First-principles data

formula  space group  case  method  remark  ΔE_f [eV/atom]  expt.
ordered GaP₀.₅Sb₀.₅  P4/mmm  -  SevenNet-0 (machine-learned potential)  -  0.05  -
Rb2CoAs2  Cmcm  -  DFT-PBE  -  -0.28  -
GeSiO4  P3  P3 order with 50% unlike pairs  SevenNet-0 (machine-learned potential)  -  -2.23  -
ordered Hf₀.₂₅Ti₀.₇₅O₂  P2/m  -  SCAN  doubtful: it includes the strain energy of another functional's geometry  -3.50  -
W₃TiSi₈  Immm  -  PET-OMat-S (machine-learned potential)  -  -0.36  -
hexagonal WO₃  P6/mmm  -  revPBE  doubtful: it includes the strain energy of another functional's geometry  -1.97  WO3 (P21/c): formation enthalpy = -201.4 kcal/mol
MoTaGe₂Si₂  Cm  -  PET-OMAD-S (machine-learned potential)  -  -0.38  -
HfTaVC3  C2/c  -  PET-MAD-S 1.6 (machine-learned potential)  -  -0.79  -
TiAl₂SrO₆  P3̄m1  -  MACE-MPA-0 (machine-learned potential)  -  -2.92  -
RhAl  C2/m  -  DFT-PBE  -  -0.90  RhAl (Pm-3m): formation enthalpy = -212.7 kJ/mol (powder, direct synthesis calorimetry)
TaSi₃C₂Ge₂  Pm  -  DFT-PBEsol  -  0.25  -
CoTl₅F₈  R3̄m  -  PBE+U  -  -2.06  -
VHfP₂  Imm2  -  MACE-MPA-0 (machine-learned potential)  -  -0.92  -
BeSO₄  F4̄3m  -  DFT-PBE  -  -1.76  BeSO4 (α, I-4): formation enthalpy = -288.05 kcal/mol (298 K)
ErAl2  Fd-3m  -  DFT-PBE  doubtful  -0.50  -
Hf₂BiLiO₆  P4/mmm  -  DFT-PBE  -  -2.47  -